DFT results

* HfNbSi2O8 [P2]: SevenNet-l3i5 (machine-learned potential) Hill shear modulus 51.16 GPa, VRH-averaged elastic modulus E 140.7 GPa, Voigt-Reuss-Hill Poisson ratio ν$_{VRH}$ 0.375, longitudinal sound speed in the polycrystalline material 6.713 km s⁻¹, S-wave velocity of the polycrystalline material 2.998 km s⁻¹, Debye temperature Θ$_{D}$ from the average sound velocity 451.8 K
* rocksalt BN: rev-vdW-DF2 E$_{f}$ 0.37 eV per atom; vs measured: BN (phase not stated): formation enthalpy = -252.4 kJ/mol, or -1.308 eV/atom (298 K)
* TiBr$_{4}$ [C2/c, No. 15], (001) plane strained biaxially by -2.4%: r2SCAN+D3(BJ) longest center-to-vertex distance in the Ti coordination polyhedron 2.709 Å, strain along the (001) plane normal 1.025 %
* MnCuSb [I$\bar{4}$m2, No. 119], (001) plane strained biaxially by +1%: PBE mean density of states in a window of roughly ±0.4 eV centred on E$_{F}$ 0.373 states/eV per atom, largest local magnetic moment (spin contribution) 3.953 Bohr magnetons, strain energy 0.873 meV atom⁻¹, average in-plane stress (σ$_{xx}$ + σ$_{yy}$)/2 (tensile > 0) 0.952 GPa; vs measured: unstrained MnCuSb (cubic half-Heusler, F-43m): ordered moment = 3.9 μB (for Mn)
* RuLaSr$_{2}$O$_{6}$ [R$\bar{3}$, No. 148], (11$\bar{2}$0) plane strained biaxially by -1.5%: vdW-DF net magnetic moment μ 0.30 μ_B/atom
* Cu$_{2}$MgSr$_{2}$Bi$_{2}$O$_{8}$ [I4/mmm, No. 139]: PBE+D3(BJ) volume 13.8 Å3/atom
* β-CuCl, (0001) plane strained biaxially by +1%, remaining dimensions unchanged: PW91 calculated E$_{g}$^dir 0.909 eV; vs measured: unstrained CuCl (F-43m): band gap = 3.35 eV (298 K, direct)
* CrAsS$_{4}$, sheet: r²SCAN (remark: not the ground state) calculated energy band gap 0.79 eV
* Pt2Mo-type VNi2 [Immm], +2% uniaxial strain along [100], other dimensions held: LDA mean density of states in a window of roughly ±0.2 eV centred on E$_{F}$ 0.866 states/eV per atom, mean carrier speed at the Fermi energy 3.446 10⁵ m/s
* MgMnF4 [Cmmm]: PET-OMat-S (machine-learned potential) min. optical phonon freq. at Γ (imag. as negative) 30.92 cm⁻¹
* BiK$_{3}$O$_{3}$ [P2$_{1}$3, No. 198]: PBEsol lattice constant a 8.346 Å, mass per unit volume 4.276 g/cm³, average nearest-neighbour interatomic distance 2.330 Å, distance from oxygen to the closest atom in its first coordination shell 2.064 Å, longest center-to-vertex distance in the O coordination polyhedron 2.064 Å
* NbTa$_{3}$S$_{8}$ [Pmm2, No. 25], (010) plane strained biaxially by -0.5%: PBE+D3(BJ) lattice constant a 3.282 Å, lattice parameter b 11.68 Å, c lattice constant 5.693 Å, mass per unit volume 6.788 g/cm³, average nearest-neighbour interatomic distance 2.460 Å, distance from tantalum to the closest atom in its first coordination shell 2.452 Å
* TiSiN$_{2}$O [Cc, No. 9], under an applied pressure of 4 GPa: MS2 hole eff. mass (directional harmonic avg.) 2.418 m_0
* Sn$_{2}$MgCd$_{3}$O$_{8}$ [Pm, No. 6], (100) plane strained biaxially by +2%: PW91 electron effective mass 0.17 m_0
* MnPt$_{2}$Ni$_{9}$ [P4/mmm, No. 123]: MACE-MPA-0 (machine-learned potential) E$_{f}$ -0.07 eV per atom
* antiperovskite PbSr$_{3}$O: LDA longitudinal sound speed in the polycrystalline material 4.110 km s⁻¹, S-wave velocity of the polycrystalline material 2.534 km s⁻¹, Debye temperature Θ$_{D}$ from the average sound velocity 280.9 K
* Zn$_{5}$S$_{4}$Te [I$\bar{4}$m2, No. 119]: LAK electron effective mass 0.22 m_0
* Al$_{2}$Hf$_{4}$CN [P$\bar{3}$m1, No. 164]: PET-OMat-S (machine-learned potential) B$_{0}$ 142 GPa
* GeSnO3 [Amm2]: PBE (remark: without LO-TO splitting) highest phonon wavenumber at q = 0 (without LO–TO splitting) 658 cm⁻¹
* Pt$_{3}$FeCo$_{4}$ [I4/mmm, No. 139]: PET-OMat-S (machine-learned potential) min. optical phonon freq. at Γ (imag. as negative) 39.47 cm⁻¹
* PbCd4Se5 [C2/m]: SevenNet-l3i5 (machine-learned potential) B$_{0}$ 61 GPa
* Ni$_{2}$PtFe$_{4}$ [R$\bar{3}$m, No. 166]: SCAN (remark: doubtful: it includes the strain energy of another functional's geometry) E$_{f}$ -0.14 eV per atom
* Sn4S7Se [R3m], +1.2% uniaxial strain along [11-20]: PBEsol strain energy 0.629 meV atom⁻¹, uniaxial stress σ (positive in tension) 0.752 GPa
* TiZrBa$_{2}$O$_{6}$ [P4/mmm, No. 123], (100) plane strained biaxially by -1%: PET-OMat-S+D3(BJ) (machine-learned potential) strain energy 2.888 meV atom⁻¹, average in-plane stress (σ$_{xx}$ + σ$_{yy}$)/2 (tensile > 0) -3.403 GPa